{"formula": "TlCuHfS3(110)", "sg": "Cmcm, orthorhombic", "case": "slab thickness = 3.5 Å", "xc": "HSE06 hybrid DFT", "computed E_gap [eV]": 1.15}
{"formula": "TiPtAu(110)", "sg": "I4mm, tetragonal", "case": "slab thickness = 9.4 Å", "xc": "HISS+SOC", "computed E_gap [eV]": 0.00}
{"formula": "gold(I) iodide (AuI)", "sg": "C2/m, monoclinic", "case": "nanosheet, 1 layer thick", "xc": "sX-LDA", "computed E_gap [eV]": 2.83}
{"formula": "KRh2P2", "sg": "I4/mmm, tetragonal", "xc": "HSE06 hybrid DFT", "computed E_gap [eV]": 0.00}
{"formula": "ScInCr2O8", "sg": "P-3m1", "xc": "r²SCANh", "computed E_gap [eV]": 2.82}
{"formula": "Au2AgZn(110)", "sg": "P4/mmm, tetragonal", "case": "slab thickness = 6.3 Å", "xc": "HSE12s", "computed E_gap [eV]": 0.00}
{"formula": "rh-indium oxide", "xc": "GW (G0W0@r²SCAN)", "computed E_gap [eV]": 2.50, "experiment": "optical gap 3.7 eV (corundum (α))"}
{"formula": "BaCaPb", "sg": "P4/nmm, tetragonal", "xc": "HISS", "computed E_gap [eV]": 0.71}
{"formula": "GeTeSe", "sg": "P2_1/c, monoclinic", "xc": "HSE06+D3(BJ)", "computed E_gap [eV]": 0.89}
{"formula": "AgSbS2", "sg": "P2/c", "case": "(001) surface, 16.2 Å film", "xc": "r2SCAN meta-GGA", "computed E_gap [eV]": 0.95, "experiment": "bulk AgSbS2 (phase not stated): band gap 1.72 eV"}
{"formula": "ordered HMg0.5Hg0.5OF", "sg": "Pm, monoclinic", "xc": "DD-r²SCANH", "computed E_gap [eV]": 4.57}
{"formula": "Ti2InN MAX phase(10-10)", "case": "slab thickness = 13.2 Å", "xc": "HISS", "computed E_gap [eV]": 0.00, "experiment": "bulk Ti2InN (Cr2AlC type, P63/mmc): band gap 0 eV (a metal, no gap)"}
{"formula": "WS2O", "sg": "P4/mmm, tetragonal", "xc": "HSEsol", "computed E_gap [eV]": 0.00}
{"formula": "BeSiSb2", "sg": "I-42d", "case": "(110) surface, 12.3 Å film", "xc": "DFT-LDA", "remark": "doubtful: the gap is so narrow that the bands may be crossed or inverted", "computed E_gap [eV]": 0.09}
{"formula": "CoNiCu3Al5(110)", "sg": "P4mm, tetragonal", "case": "slab thickness = 6.2 Å", "xc": "HSE06 hybrid DFT", "computed E_gap [eV]": 0.00}
{"formula": "TaNbNi(010)", "sg": "Fddd, orthorhombic", "case": "slab thickness = 6.3 Å", "xc": "DFT (PBEsol)", "computed E_gap [eV]": 0.00}
{"formula": "TiPt2Ga", "sg": "P63/mmc", "case": "(10-10) surface, 7.3 Å film", "xc": "TASK", "computed E_gap [eV]": 0.00}
{"formula": "Zr5Ti4Ir4(110)", "sg": "I4/m, tetragonal", "case": "slab thickness = 14.9 Å", "xc": "HSE12", "computed E_gap [eV]": 0.00}
{"formula": "KSnH", "sg": "Ama2, orthorhombic", "xc": "DFT-LDA", "computed E_gap [eV]": 0.37}
{"formula": "strontium thioaluminate (SrAl2S4)", "sg": "I422, tetragonal", "xc": "HSE06 hybrid DFT", "computed E_gap [eV]": 4.97}
{"formula": "Sc6Ag5Sn(001)", "sg": "Immm, orthorhombic", "case": "slab thickness = 14.4 Å", "xc": "HSE06 hybrid DFT", "computed E_gap [eV]": 0.00}
{"formula": "BaAgSi(100)", "sg": "Immm, orthorhombic", "case": "slab thickness = 6.7 Å", "xc": "HISS", "computed E_gap [eV]": 0.00}
{"formula": "tetragonal YNbO4", "sg": "I41/a", "case": "(101) surface, 4.7 Å film", "xc": "r2SCAN meta-GGA", "computed E_gap [eV]": 4.21, "experiment": "bulk YNbO4 (monoclinic fergusonite, C2/c): band gap 4.56 eV (powder, 300 K, diffuse reflectance)"}
{"formula": "Ga3B2P3Sb2(11-20)", "sg": "R3m, rhombohedral", "case": "slab thickness = 3.8 Å", "xc": "HSE06 hybrid DFT", "computed E_gap [eV]": 1.84}